Simulation summary

With DFT-LDA, we obtain for Ge-II a DOS near EF (about ±0.2 eV) of 0.392 states/eV per atom and an average vF of 13.50 10⁵ m/s.

With DFT (PBE), we obtain for MnFeP2 (space group Pmn21) a calculated Eg of 0.0 eV.

Calculations on ordered Mg₀.₅Cd₀.₅SnO₃ (space group R3, No. 146) (+2% biaxial strain in the (0001) plane) with DFT-LDA yield an effective mass of electrons of 0.21 m0.

With PET-OMat-S (machine-learned potential), we obtain for Cd2MgZnTe4 (space group Aem2) a bulk modulus B0 of 36 GPa.

Calculations on HfTaC₂ (space group P2/m, No. 10) (P2/m order) with r2SCAN meta-GGA yield a D_calc of 13.59 g/cm3, an average nearest-neighbour interatomic distance of 2.256 Å, a unit-cell parameter a of 5.566 Å, a cell length b of 3.213 Å, a lattice constant c of 7.860 Å and a conventional unit-cell parameter β of 90.16 °. Experimentally, Ta0.5Hf0.5C (alloy, rock salt, Fm-3m) has a density of 13.6 g/cm³ (X-ray diffraction).

With DFT (PBEsol), we obtain for cubic Laves phase MgCu₂ an average volume per atom of 14 Å^3/atom. In the lab, it shows a volume of 14.42 Å³/atom (diffraction).

Calculations on 2H-InAs with DFT (PBEsol) (remark: doubtful) yield an elastic stiffness coefficient c44 of 20.61 GPa, a ν_VRH of 0.310, a Vickers hardness HV from an empirical formula of 3.628 GPa, a longitudinal wave speed cL in a polycrystal of 3.955 km s⁻¹, a shear sound speed (polycrystalline) of 2.074 km s⁻¹ and a Debye temperature ΘD from the average sound velocity of 226.9 K. In experiments on InAs (F-43m), the Poisson's ratio is 0.3, the Knoop hardness is 330 kgf/mm² (298 K), the longitudinal speed of sound is 4.28 km/s and the transverse speed of sound is 2.35 km/s. In experiments on InAs (zincblende, F-43m), the Debye temperature is 250.9 K (0 K, calorimetric).

With DFT-LDA, we obtain for CdZnSeTe (space group P3m1) (remark: without LO-TO splitting) a top zone-centre optical mode of 193 cm⁻¹.

Calculations on La₂VRuO₆ (space group P4/mmm, No. 123) with PET-OMat-S (machine-learned potential) (remark: not the ground state) yield an average volume per atom of 12 Å^3/atom.

Calculations on HfSeTe (space group P63mc) with r2SCAN+rVV10 yield an average volume per atom of 28 Å^3/atom.

Calculations on ordered SnCd₂Se₁.₅Te₁.₅ (space group P3m1, No. 156) with DFT-LDA yield an average volume per atom of 32 Å^3/atom.

With PET-OMat-S (machine-learned potential), we obtain for ordered In₀.₆Al₀.₄As₀.₄Sb₀.₆ (space group R3m, No. 160) (+1% biaxial strain in the (0001) plane) an average volume per atom of 32 Å^3/atom.

With MACE-MPA-0 (machine-learned potential), we obtain for ordered Sc₀.₄Ga₀.₄Al₀.₂N (space group R3̄m, No. 166) a ΔEf of -1.0 eV per atom.

Calculations on ordered K₀.₅Na₀.₅ZnF₃ (space group Fm3̄m, No. 225) with revPBE+D3(BJ) yield an effective mass of electrons of 0.46 m0.

Calculations on trigonal Te (space group P3221) with revPBE yield an average volume per atom of 37 Å^3/atom. In the lab, it shows a volume of 33.99 Å³/atom (diffraction).

Calculations on ScYGaN3 (space group P3m1) with DFT (PBE) yield an orientationally averaged effective hole mass (harmonic average) of 0.620 m0.

With DFT (PBEsol), we obtain for CoAuNi2Si4 (space group Pm) a DOS near EF (about ±0.2 eV) of 0.294 states/eV per atom.

Calculations on PtNiSi₄ (space group R3̄m, No. 166) with PET-OMat-S (machine-learned potential) yield a ΔEf of -0.4 eV per atom.

With HSE03, we obtain for a sheet of WSSe (-2% biaxial strain in its plane) a calculated minimum vertical band gap of 2.439 eV.

With SevenNet-0 (machine-learned potential), we obtain for CGe₂Si₅ (space group R3m, No. 160) a ΔEf of 0.2 eV per atom.

Calculations on Nb₅Mo₃ (space group R32, No. 155) with DFT-LDA yield an average volume per atom of 17 Å^3/atom.

Calculations on half-Heusler TiCoSb (space group F-43m) (-1.2% biaxial strain in the (111) plane) with PBE0 yield a calculated minimum vertical band gap of 3.129 eV.

With MACE-MPA-0+D3(BJ) (machine-learned potential), we obtain for Hf₂ZrSnS₈ (space group P2/m, No. 10) an average volume per atom of 22 Å^3/atom.

Calculations on LaPd₂Sb₂ (space group P4/nmm, No. 129) (+1.12% shear strain between [110] and [001]) with DFT (PBEsol) (remark: doubtful: the cells may differ in a second way, such as a distortion that only some of them made, so their differences needn't come from the stated change) yield a DOS near EF (about ±0.2 eV) of 0.375 states/eV per atom.

Calculations on SnPbTi₂O₆ (space group P4mm, No. 99) with DFT (PBEsol) (remark: doubtful: it includes the strain energy of another functional's geometry) yield a ΔEf of -2.3 eV per atom.

With r2SCAN+D3(BJ), we obtain for Al₂CS (space group R3m, No. 160) (-3.6% biaxial strain in the (0001) plane) an effective mass of electrons of 0.32 m0.

Calculations on BaPd₂P₂ (space group P4/mmm, No. 123) with LAK yield a DOS near EF (about ±0.2 eV) of 0.189 states/eV per atom.

Calculations on CO2 (space group P3121) with MACE-MPA-0 (machine-learned potential) yield an energy relative to the P6222 phase of -188.5 meV atom⁻¹.

With DFT (PBE), we obtain for In₂AlN₃ (space group P3̄m1, No. 164) (at 4 GPa) (remark: without LO-TO splitting) a top zone-centre optical mode of 602 cm⁻¹.

Calculations on Cu2O (space group Pn-3m) with LDA+U yield a calculated minimum vertical band gap of 0.786 eV. When it is measured, the band gap is 2.1 eV (cuprite).

With LAK, we obtain for Ta₂CP (space group P6₃/mmc, No. 194) a ΔEf of -0.8 eV per atom.

With DFT (PBE), we obtain for fcc Al (at 3 GPa) a DOS near EF (about ±0.2 eV) of 0.376 states/eV per atom and an average vF of 14.76 10⁵ m/s.